According to r2SCAN, S2Se2V5(001) surface (C2/m, no. 12) (6.4 Å thick) (remark: doubtful) has a work function of 3.7 eV.

According to r²SCAN+rVV10, IrMgNi2O6 (R3, no. 146) (remark: doubtful) has a computed gap between filled and empty levels of 0.033 eV.

At the rev-vdW-DF2 level, AsLi3(0001) surface (P6_3/mmc, no. 194) (3.9 Å thick) shows an ionization energy of 3.0 eV.

At the LDA level, AlIrMgZr(110) surface (F-43m, no. 216) (4.5 Å thick) shows a work function of 4.0 eV.

According to HSE06, a neutral O interstitial in AgLa2Si3 (P-6m2, no. 187) (cell size N_atoms = 24) has a density of states within about 0.4 eV of the Fermi level of 0.364 states/eV per atom.

At the HISS level, a thin film exposing the (10-10) face of AlAs2Zr6 (around 13 Å in thickness, indices relative to the ordered structure's axes) shows a work function of 3.4 eV.

According to r²SCAN+SOC, Si-site Ga (6-fold site) in Nb10Si7 (P-31m, no. 162) (sublattice concentration 1/14) has a density of states within about 0.4 eV of the Fermi level of 0.468 states/eV per atom.

According to PBEsol, Ge2Ni2Zr (I4/mmm, no. 139) has an elastic constant C33 of 252.5 GPa, an elastic constant C44 of 71.26 GPa, a Poisson's ratio (Hill average) of 0.332, a longitudinal speed of sound in a polycrystal of 5.527 km/s, a transverse speed of sound in a polycrystal of 2.772 km/s and an elastic Debye temperature of 380.1 K.

According to r²SCAN+rVV10+SOC, KLi2LuSb2 (P-3m1, no. 164) has a mean electron effective mass of 0.57 m_e.

According to r²SCAN+SOC, a neutral Pd-site vacancy (site 3 of 4) in BiCa2Pd9 (P4/mmm, no. 123) (cell size N_atoms = 24) has a density of states within about 0.4 eV of the Fermi level of 0.520 states/eV per atom.

At the PBEsol level, AsLiMnO5 (P-1, no. 2) shows a largest spin moment on one atom of 2.472 μB.

According to r²SCAN+D3(BJ), a sheet of GaCl (C2/m) (1 layer) has a mean electron effective mass of 0.10 m_e.

At the r²SCAN+rVV10 level, the (100) surface of BaFeRhAs2 (I-4m2) (6.0 Å film) shows a surface energy of 1.0 J/m2.

According to r²SCAN0, Al8C2S3O5 (P1) has a computed band gap of 4.6 eV.

According to TASK, the (10-10) surface of Ca3N2 (R-3c) (3.5 Å film) has an electron affinity of 0.5 eV.

At the r2SCAN level, BiO2Tb2(101) surface (I4/mmm, no. 139) (3.7 Å thick) shows a net magnetic moment of 2.3 μB/atom.

At the MACE-MPA-0 (machine-learned potential) level, a neutral H interstitial in Ge7SSe5Te (Cm, no. 8) (pure-element reservoirs, 42-atom supercell) shows a formation energy of 0.5 eV.

At the HSE06 level, Pb substituting for Zn in Cu2ZnSnS4 (I-42m) (1 in 4) shows a computed widest gap near the Fermi level of 0.808 eV and a computed gap between filled and empty levels of 0.808 eV.

At the MS1 level, a neutral P-on-In antisite defect (site 2 of 6) in AsIn6N4P (P3m1, no. 156) (cell size N_atoms = 36) (remark: doubtful) shows a net spin moment of the cell of 0.303 μB and a largest spin moment on one atom of 0.047 μB.

According to AM05, a neutral As interstitial in Sc5As3 (P63/mcm) (32-atom cell) has a density of states within about 0.4 eV of the Fermi level of 0.755 states/eV per atom.

At the r2SCAN level, CaAg2TeSe4 (Imma) shows a density of states within about 0.4 eV of the Fermi level of 0.370 states/eV per atom.

At the r²SCAN+D4 level, BK3P2 (C2/c, no. 15) shows a computed widest gap near the Fermi level of 2.074 eV and a computed gap between filled and empty levels of 2.074 eV.

According to HSE06, FeGeSc (I4/mmm, no. 139) (remark: doubtful: it includes the strain energy of another functional's geometry) has a formation energy of -0.4 eV/atom.

At the evGW@r²SCAN level, Cd2GaNaO4 (I-42m, no. 121) shows a computed widest gap near the Fermi level of 2.193 eV and a computed gap between filled and empty levels of 2.193 eV.

According to r²SCAN+D3(BJ)-ATM, the (101) surface of AcOBr (P4/nmm) (11.1 Å film) has a computed band gap of 3.6 eV.

At the mBEEF level, Sn-site Bi in Pd2RhSn3Y3 (P31m, no. 157) (sublattice concentration 1/9) (remark: doubtful: it includes the strain energy of another functional's geometry) shows a substitution energy of 0.3 eV.

According to r²SCAN+SOC, Mg3Ru (I4/mmm, no. 139) has a density of states within about 0.2 eV of the Fermi level of 0.657 states/eV per atom.

At the PBEsol level, L12 Fe3Pt (Pm-3m, no. 221) shows a density of states within about 0.2 eV of the Fermi level of 1.181 states/eV per atom, a mean Fermi velocity of 2.950 10⁵ m/s, a spin polarisation near the Fermi level of -31.49 % and a largest spin moment on one atom of 2.556 μB. In experiments on it, the ordered moment is 2.7 μB (for Fe).

According to vdW-DF3-opt2, CoSi2Zr2 (C2/m, no. 12) has a computed band gap of 0.0 eV.

According to HSE06+D3(BJ), a 2D form of Cl2O2Os (I4/mmm, no. 139) (2 layers thick) has a computed band gap of 0.0 eV.

According to r²SCAN+D3(BJ), a neutral Al-site vacancy (next to 1 Br) in Al2BrClTe2 (Cm, no. 8) (cell size N_atoms = 36) has a mean outward shift of the defect site's first shell of neighbours of -1.389 Å and a largest shift of a host atom of 1.905 Å.

At the PET-OMat-S (machine-learned potential) level, BMg3N3 (P6_3/m, no. 176) shows a bulk modulus of 129 GPa.